1. Zr2Ti2Si3Ge (space group Pm): DFT (PBE) volume 16.7 Å³ per atom
2. rhombohedral Al3GaH12 (space group R-3m): r2SCAN meta-GGA elastic constant C33 93.18 GPa, elastic constant C44 30.61 GPa, Poisson's ratio (Hill average) 0.150, longitudinal speed of sound in a polycrystal 7.511 km/s, transverse speed of sound in a polycrystal 4.818 km/s, elastic Debye temperature 697.2 K
3. rhombohedral Pd5InSn (space group R3m): PET-MAD-S 1.6 (machine-learned potential) lowest optical phonon at the zone centre (negative if imaginary) 39.63 cm⁻¹
4. RbInZr2O6 (space group I-42m): DFT (PBE) lowest optical phonon at the zone centre (negative if imaginary) -139.7 cm⁻¹
5. monoclinic La2MnSnO6 (space group C2/m): DFT (PBEsol) (remark: doubtful) hole mass (harmonic mean over directions) 1.172 m_e
6. hexagonal molybdenum monoarsenide (MoAs) (space group P63/mmc): MACE-MPA-0 (machine-learned potential) formation energy -0.20 eV per atom
7. cubic perovskite cesium lead bromide, (001) plane strained biaxially by -0.75%: AM05 mean electron effective mass 0.20 electron masses
8. tetragonal CaCoO2 (space group P4/mmm), +2% uniaxial deformation along [100]: DFT (PBE) volume 11.8 Å³ per atom
9. hexagonal NbFe6Si6 (space group P6/mmm): DFT (PBEsol) formation energy -0.55 eV per atom
10. NaAuF4 (space group I4/mcm), +2% biaxial strain in the (110) plane: DFT (PBE) volume 15.5 Å³ per atom [measured: unstrained NaAuF4 (I4/mcm): volume = 13.90 Å³/atom (diffraction)]
11. rorisite (CaFCl), lattice fixed to that of SrFCl: DFT-LDA mean distance to the nearest neighbour 2.603 Å, mean distance from the Ca site to its 4 nearest neighbours 2.376 Å
12. MoSSe, two-dimensional (2D) nanosheet: r²SCAN+rVV10 calculated band gap 1.81 eV
13. rhombohedral ZnCdSn2O6 (space group R3), +3.6% [0001] uniaxial strain, lateral dimensions fixed: DFT-LDA energy relative to the unstrained cell 8.194 meV/atom, uniaxial stress, positive in tension 6.507 GPa
14. high quartz (silica): PET-MAD-S 1.6 (machine-learned potential) volume 13.7 Å³ per atom [measured: volume = 13.23 Å³/atom (diffraction)]
15. orthorhombic BaSrHf2O6 (space group Pmm2): PBE+rVV10L mean electron effective mass 0.48 electron masses
16. Mo2SeTe3, sheet, -0.5% uniaxial strain along a shortest lattice vector: PET-OMAD-S (machine-learned potential) energy relative to the unstrained cell 0.202 meV/atom, uniaxial stress, positive in tension -0.417 N/m